{"compound": "zirconium diphosphide (ZrP2)", "space_group": "Pnma", "method": "r2SCAN+rVV10", "ΔHf [eV/atom]": -1.1}
{"compound": "Ba5Ga5Bi", "space_group": "P-6m2", "method": "DFT (PBEsol)", "ω_log [meV]": 9.3, "λ × mean-squared phonon energy [meV²]": 33}
{"compound": "L10 NiZn", "method": "BEEF-vdW", "crystallographic density Dx [g cm⁻³]": 8.35, "Fermi-level density of states [per eV per atom]": 0.30}
{"compound": "zinc-blende beryllium selenide", "method": "r2SCAN+rVV10", "position of the strongest Raman peak above 50 cm⁻¹ [1/cm]": 498, "absolute Raman efficiency of the dominant line at wavenumbers greater than 50 cm⁻¹ [10⁻⁹ per cm and steradian]": 237.1, "total Raman dS/dΩ (non-LO modes with ω > 50 cm⁻¹) [10⁻⁹ per cm and steradian]": 237.1, "integrated intensity of the strongest Raman peak relative to the total above 50 cm⁻¹ (LO modes excluded) [%]": 100, "frequency of the highest optical mode at q = 0 neglecting LO–TO splitting [1/cm]": 498, "lab value": "BeSe (F-43m): highest zone-centre phonon 501 cm⁻¹ (film, Raman scattering)"}
{"compound": "La2HgThO6", "space_group": "P63/mmc", "system": "temperature: 300", "method": "DFT (r2SCAN)", "max. principal κL (300 K, BTE, r2SCAN) [W/(m K)]": 6.48, "κ_lat along the lowest-conductivity axis (T = 300 K, r²SCAN) [W/(m K)]": 4.59, "ratio of the largest to the smallest principal lattice thermal conductivity at room temperature calculated with r2SCAN": 1.4, "isotopically pure average lattice thermal conductivity at room temperature (r2SCAN, BTE) [W/(m K)]": 5.88, "average frequency-normalised phonon broadening at room temperature at the r2SCAN level [%]": 2.2, "relative coherence contribution to the lattice thermal conductivity at room temperature (BTE, r2SCAN) [%]": 4}
{"compound": "GeSb2Se3S", "space_group": "R3m", "method": "hybrid DFT (HSE06)", "calculated Eg [eV]": 0.7}
{"compound": "LaAu2Al2", "space_group": "P4/nmm", "method": "DFT (PBEsol)", "line resistivity at 8 nm linewidth and 300 K (square cross-section) [micro-ohm cm]": 35.5}
{"compound": "Co2TcO6", "space_group": "P-31m", "method": "DFT (r2SCAN)", "remark": "the magnetic order is undecided", "total magnetic moment per atom [Bohr magnetons per atom]": 0.1}
{"compound": "GaSeCl", "space_group": "Pnnm", "method": "r2SCAN+rVV10", "crystallographic density Dx [g cm⁻³]": 4.07, "E_compound − E_competing phases [meV atom⁻¹]": -44, "cohesive energy (E_coh) [eV/atom]": 3.39, "lab value": "GaSeCl (phase not stated): density 3.54 g/cm³"}
{"compound": "SrMo2O6", "space_group": "Fm-3m", "method": "DFT (r2SCAN)", "crystallographic density Dx [g cm⁻³]": 5.36, "E_compound − E_competing phases [meV atom⁻¹]": 74, "cohesive energy (E_coh) [eV/atom]": 5.82, "Fermi-level density of states [per eV per atom]": 0.23}
{"compound": "PbTaSe2", "space_group": "P-6m2", "method": "r2SCAN+rVV10, from the Fermi surface", "⟨ωp⟩ [eV]": 4.33}
{"compound": "lithium zirconium nitride (Li2ZrN2)", "space_group": "P-3m1", "method": "r2SCAN, averaged at 300 K", "⟨mh*⟩ [m_0]": 0.62}